According to r²SCAN, TiTaMoAl₅ (No. 123) has a ρ of 6.072 g/cm3, an average nearest-neighbor distance of 2.764 Å, a cell parameter a of 3.909 Å, a lattice parameter c of 8.227 Å and an average Mo-site bond length (12 nearest neighbors) of 2.812 Å.
According to PBEsol, Al₆PN₅ (No. 157) has a ρ of 3.104 g/cm3, an average nearest-neighbor distance of 1.931 Å, a cell parameter a of 5.605 Å, a lattice parameter c of 5.170 Å, an average nearest-neighbor distance around N (CN = 4) of 1.917 Å and an average nearest-neighbor distance around P (CN = 4) of 2.299 Å.
According to r²SCAN, AuZnAs (No. 216) has a ρ of 9.627 g/cm3, an average nearest-neighbor distance of 2.663 Å, a cell parameter a of 6.151 Å and an average Au-site bond length (4 nearest neighbors) of 2.663 Å.
According to PBEsol, BaSrNBr (No. 10) has a ρ of 5.043 g/cm3, an average nearest-neighbor distance of 2.840 Å, a cell parameter a of 6.923 Å, a cell length b of 3.990 Å, a lattice parameter c of 7.942 Å and an angle β between the conventional lattice vectors a and c of 106.8 degrees.
According to PBEsol, TiNbCAs (No. 123) has a ρ of 6.809 g/cm3, an average nearest-neighbor distance of 2.377 Å, a cell parameter a of 3.361 Å, a lattice parameter c of 4.916 Å and an average As-site bond length (6 nearest neighbors) of 2.404 Å.
At the PBEsol level, D03 Ta₃W shows a ρ of 17.67 g/cm3, an average nearest-neighbor distance of 2.809 Å, a cell parameter a of 6.488 Å, an average nearest-neighbor distance around W (CN = 8) of 2.809 Å and an average nearest-neighbor distance around Ta (CN = 8) of 2.809 Å.
According to PBEsol, Lu₃TiN₄ (No. 221) has a ρ of 10.81 g/cm3, an average nearest-neighbor distance of 2.294 Å, a cell parameter a of 4.588 Å, an average nearest-neighbor distance around Lu (CN = 6) of 2.294 Å and an average nearest-neighbor distance around Ti (CN = 6) of 2.294 Å.
According to PBEsol, zinc-blende cadmium telluride (under biaxial strain of +1% in the (001) plane) has a ρ of 5.787 g/cm3, an average nearest-neighbor distance of 2.818 Å, a minimum first-shell distance around Te of 2.818 Å, a longest center-to-vertex distance in the Te coordination polyhedron of 2.818 Å and a strain along the (001) plane normal of -1.363 %. In the lab, unstrained CdTe (cubic, F-43m) shows a density of 5.85 g/cm³.
According to PBEsol, HfZrAlN₃ (No. 107) has a ρ of 8.727 g/cm3, an average nearest-neighbor distance of 2.107 Å, a cell parameter a of 3.119 Å, a lattice parameter c of 13.25 Å and an average Al-site bond length (6 nearest neighbors) of 2.140 Å.
At the PBEsol level, O3-NaTiO₂ shows a ρ of 4.115 g/cm3, an average nearest-neighbor distance of 2.127 Å, a cell parameter a of 2.955 Å, a lattice parameter c of 16.46 Å and an average O-site bond length (3 nearest neighbors) of 2.058 Å. Experimentally, it has a = 3.037, c = 16.26 Å (powder XRD).
At the PBEsol level, LiGaSb (No. 194) shows a ρ of 5.417 g/cm3, an average nearest-neighbor distance of 2.861 Å, a cell parameter a of 4.888 Å, a lattice parameter c of 5.879 Å and an average Sb-site bond length (7 nearest neighbors) of 2.958 Å.
According to PBEsol, MgZn₂S₂Se (No. 119) has a ρ of 3.863 g/cm3, an average nearest-neighbor distance of 2.375 Å, a cell parameter a of 3.923 Å, a lattice parameter c of 16.66 Å and an average Mg-site bond length (4 nearest neighbors) of 2.435 Å.
At the PBEsol level, IrRhCu₂ (No. 156) shows a ρ of 13.67 g/cm3, an average nearest-neighbor distance of 2.568 Å, a cell parameter a of 2.647 Å, a lattice parameter c of 8.449 Å and an average Cu-site bond length (first coordination sphere) of 2.589 Å.
At the PBEsol level, TaTiC₂ (No. 129) (2/2 SL) shows a ρ of 10.01 g/cm3, an average nearest-neighbor distance of 2.134 Å, a cell parameter a of 3.097 Å, a lattice parameter c of 8.743 Å, an average nearest-neighbor distance around Ta (CN = 6) of 2.196 Å and an average nearest-neighbor distance around Ti (CN = 6) of 2.182 Å.
According to PBEsol, CaAl₂Se₄ (No. 82) has a ρ of 3.844 g/cm3, an average nearest-neighbor distance of 2.471 Å, a cell parameter a of 6.588 Å, a lattice parameter c of 8.160 Å and an average Ca-site bond length (4 nearest neighbors) of 2.956 Å.
At the PBEsol level, hcp Rb (P63/mmc) shows a ρ of 1.637 g/cm3, an average nearest-neighbor distance of 4.940 Å, a cell parameter a of 4.997 Å, a lattice parameter c of 8.020 Å and a shortest interatomic distance involving Rb of 4.940 Å. As measured, Rb (body-centered cubic, Im-3m) has a density of 1.532 g/cm³.
According to PBEsol, Pt₃Ni₂ (No. 164) has a ρ of 16.41 g/cm3, an average nearest-neighbor distance of 2.462 Å, a cell parameter a of 4.052 Å, a lattice parameter c of 4.999 Å and an average Pt-site bond length (first coordination sphere) of 2.650 Å.
According to PBEsol, NbIn3 (Fm-3m) has a ρ of 8.378 g/cm3, an average nearest-neighbor distance of 3.042 Å, a cell parameter a of 7.025 Å, an average nearest-neighbor distance around Nb (CN = 8) of 3.042 Å and an average nearest-neighbor distance around In (CN = 8) of 3.042 Å.
At the PBEsol level, rock-salt NaCl (Fm-3m) shows a ρ of 2.200 g/cm3, an average nearest-neighbor distance of 2.804 Å, a cell parameter a of 5.609 Å and an average Na-site bond length (6 nearest neighbors) of 2.804 Å. As measured, it has a density of 2.165 g/cm³ (halite, 298 K) and a = 5.64 Å (298 K).
At the PBEsol level, TiMoSiC (No. 186) shows a ρ of 6.120 g/cm3, an average nearest-neighbor distance of 2.227 Å, a cell parameter a of 3.063 Å, a lattice parameter c of 12.28 Å and an average Si-site bond length (12 nearest neighbors) of 2.835 Å.
At the PBEsol level, TaIrRh2 (P4/mmm) shows a ρ of 16.72 g/cm3, an average nearest-neighbor distance of 2.723 Å, a cell parameter a of 3.851 Å, a lattice parameter c of 3.878 Å and an average Rh-site bond length (12 nearest neighbors) of 2.729 Å.
According to PBEsol, Ti₂HfC₃ (No. 139) has a ρ of 7.978 g/cm3, an average nearest-neighbor distance of 2.138 Å, a cell parameter a of 3.129 Å, a lattice parameter c of 13.19 Å and an average Hf-site bond length (6 nearest neighbors) of 2.227 Å.
At the PBEsol level, B2 HfRu shows a ρ of 14.04 g/cm3, an average nearest-neighbor distance of 2.780 Å, a cell parameter a of 3.210 Å and an average Hf-site bond length (8 nearest neighbors) of 2.780 Å. Experiment gives it a = 3.225 Å (diffraction).
At the PBEsol level, B1 barium oxide shows a ρ of 6.158 g/cm3, an average nearest-neighbor distance of 2.745 Å, a cell parameter a of 5.489 Å and an average O-site bond length (6 nearest neighbors) of 2.745 Å. As measured, it has a density of 6.02 g/cm³ (halite type) and a = 5.52 Å (powder, X-ray diffraction).